We ran B1WC on Mg2CdZnSe4 (space group R3m) and found that its calculated direct band gap is 2.204 eV. When 2H-YCuO2 (biaxially strained by +1% in the (0001) plane, cell otherwise fixed) is calculated with r2SCAN meta-GGA, the calculated direct band gap is 3.007 eV. When MgGa2SiP4 (space group I-42m) is calculated with DD-r2SCANH, the calculated direct band gap is 2.361 eV. We ran GW (G0W0@PBE) on 4H-SnS2 (space group P63mc) and found that its calculated direct band gap is 2.363 eV. Experiment gives SnS2 (CdI2 type (C6), P-3m1) a smallest direct gap of 2.88 eV (direct transition, optical absorption). When tetragonal ordered Mg0.5Zn0.5O (space group I41/amd, #141) (-2.25% isotropic strain within the (001) plane) is calculated with HSE06 hybrid DFT, the calculated direct band gap is 4.874 eV. Experimentally, Mg0.5Zn0.5O (alloy, P63mc) has a band gap of 4.5 eV (film). We ran r2SCANh on trigonal ordered GaP0.5As0.5 (space group P3m1, #156) (+1% isotropic strain within the (0001) plane) and found that its calculated direct band gap is 1.623 eV. Experiment gives GaP0.5As0.5 (alloy, F-43m) a smallest direct gap of 2.04 eV (polycrystal, 1e+17 carriers per cm³, 300 K, electroreflectance). We ran HISS on rhombohedral SnPb3S3Se (space group R3m, #160) and found that its calculated direct band gap is 0.628 eV. We ran r2SCAN0 on trigonal Hf2SnPtS8 (space group P3m1, #156) and found that its calculated direct band gap is 3.127 eV. When rhombohedral FrRb2Ag3As2 (space group R-3m, #166) (with the lattice vectors of FrRb2Ag3Sb2) is calculated with DFT (PBEsol), the calculated direct band gap is 1.381 eV. We ran HSE06 hybrid DFT on RbLi2BiBr3Cl3 (space group P1) (+1% biaxial strain in the (100) plane, other dimensions held) and found that its calculated direct band gap is 4.555 eV. When monoclinic HfZrS2Se2 (space group Cm, #8) is calculated with DFT-LDA, the calculated direct band gap is 0.500 eV. We ran r2SCAN meta-GGA on LaInSe2 (space group R3m) (on the lattice of YInSe2) and found that its calculated direct band gap is 1.398 eV. We ran HISS+SOC on tetragonal Ra2SrHf2O7 (space group I4/mmm, #139) (with the lattice vectors of Ba2SrHf2O7) and found that its calculated direct band gap is 5.707 eV. We ran TASK on Sc2S3 (space group R-3) and found that its calculated direct band gap is 2.685 eV. In experiments on Sc2S3 (Fddd), the band gap is 2.53 eV (powder, diffuse reflection spectroscopy). When rhombohedral boron monoselenide (space group R-3m, #166) (biaxially strained by +1.6% in the (0001) plane, cell otherwise fixed) is calculated with evGW0@r2SCAN (remark: doubtful: a control may not isolate what it is meant to, or may not be quite as described), the calculated direct band gap is 4.126 eV. When rhombohedral HfSi5C6 (space group R3, #146) (-1.5% isotropic strain within the (0001) plane) is calculated with DSH, the calculated direct band gap is 3.168 eV. When Sc2BiSbO8 (space group Immm) is calculated with r2SCAN meta-GGA, the calculated direct band gap is 1.105 eV. We ran DD-RSH-CAM on K2FBr (space group R-3m) and found that its calculated direct band gap is 7.629 eV. When monoclinic RbCsI2O6 (space group Pm, #6) is calculated with r2SCAN meta-GGA, the calculated direct band gap is 3.293 eV. We ran HSE06 hybrid DFT on trigonal ordered Hg0.125Zn0.875S (space group P3m1, #156) and found that its calculated direct band gap is 2.054 eV. We ran GW (G0W0@HSE06) on TeS2 (space group R-3m) and found that its calculated direct band gap is 1.153 eV. When CsKAuP (space group P21/m) (at 1 GPa) is calculated with HSE06 hybrid DFT, the calculated direct band gap is 1.350 eV. We ran r2SCAN meta-GGA on trigonal KYTe2 (space group P-3m1, #164) and found that its calculated direct band gap is 2.208 eV. We ran evGW0@r2SCAN on SrCaAgAs (space group F-43m) (remark: doubtful: the gap is so narrow that the bands may be crossed or inverted) and found that its calculated direct band gap is 0.110 eV. We ran PBE0 on trigonal InAlPAs (space group P3m1, #156) (shear strain of +3% between the [1-100] and [0001] directions) and found that its calculated direct band gap is 2.344 eV. We ran HSE06 hybrid DFT on Al2C3N6 (space group R-3c) and found that its calculated direct band gap is 4.256 eV. When orthorhombic In2GaBP4 (space group Pmm2, #25) (with the lattice vectors of In2GaBAs4) is calculated with DFT-LDA, the calculated direct band gap is 0.288 eV. We ran SCAN on tetragonal ordered Sc0.5Al0.5N (space group P4/mmm, #123) (under an applied pressure of 6 GPa) and found that its calculated direct band gap is 1.073 eV. We ran r2SCAN meta-GGA on tetragonal NaLiRaSnSe4 (space group I-4, #82) (uniaxial [001] strain of +3.6%, laterally clamped) and found that its calculated direct band gap is 2.410 eV. When tetragonal GaAl2N3 (space group I-4m2, #119) is calculated with mBJ, the calculated direct band gap is 4.314 eV. Experiment gives GaAl2N3 (alloy, P63mc) a band gap of 4.87 eV (film, optical transmittance and reflectance). We ran HSE06 hybrid DFT on hexagonal LaTlSe2 (space group P63/mmc, #194) and found that its calculated direct band gap is 2.942 eV. We ran GW (G0W0@r2SCAN) on rhombohedral BaSbO3 (space group R-3, #148) and found that its calculated direct band gap is 2.957 eV. In experiments on BaSbO3 (breathing-distorted cubic perovskite, Fm-3m), the smallest direct gap is 2.54 eV (powder, 300 K, diffuse reflectance spectroscopy).